Computed values

formula  space group  case  experiment  functional  remark  result
PdTe3Se2  P2/m, No. 10  -  -  GGA-PBEsol  -  cell volume per atom 25.8 Å^3/atom
ZrSn2S6  R-3, No. 148  -  -  HSE06+D3(BJ)  -  enthalpy of formation -0.96 eV per atom
beta-TeO3  -  -1% biaxial strain in the (0001) plane  unstrained TeO3 (R-3c): a = 4.901, c = 13.03 Å (powder X-ray diffraction), density = 5.07 g/cm³  r2SCAN meta-GGA  -  lattice parameter a 4.886 Å; cell parameter along the c axis 13.14 Å; theoretical density 6.438 g/cm³; nearest-neighbor distance averaged over all atoms 1.912 Å; shortest Te nearest-neighbour distance 1.912 Å; longest Te–neighbour distance in the first coordination sphere 1.912 Å
RbTaF6  Fm-3m, No. 225  +2% uniaxial strain along [001]  -  GGA-PBEsol  -  cell volume per atom 26.6 Å^3/atom
BeZn2S3  P3m1  at 1 GPa  -  HSE06 hybrid DFT  without LO-TO splitting  highest-frequency Γ mode without LO–TO splitting 604 cm⁻¹
Co5NiPt3  P31m, No. 157  -  -  HSE06 hybrid DFT  -  DOS within ~0.4 eV of EF 0.337 states/eV per atom; spin polarization ratio near the Fermi energy -16.30 %; highest spin magnetic moment among all atomic sites 2.291 μ_B
SNF  P-421c, No. 114  at 2 GPa  -  PET-MAD-S 1.6+D3(BJ) (machine-learned potential)  without LO-TO splitting  highest-frequency Γ mode without LO–TO splitting 1160 cm⁻¹
Hf2V2CN3  P4/mmm, No. 123  -  -  HSE06 hybrid DFT  doubtful  highest spin magnetic moment among all atomic sites 1.549 μ_B
SbB3N4  P-4m2, No. 115  -  -  BLYP  -  DOS within ~0.2 eV of EF 0.173 states/eV per atom
MgPb2SnSe4  C2/m, No. 12  -  -  HSE06 hybrid DFT  -  calculated direct band gap 0.875 eV
ZrMo3C4  I4/mmm, No. 139  on the lattice of ZrTa3C4  -  GGA-PBEsol  -  DOS within ~0.2 eV of EF 0.592 states/eV per atom
Al7GaC2O8  Cm, No. 8  -  -  GGA-PBEsol  -  enthalpy of formation -2.18 eV per atom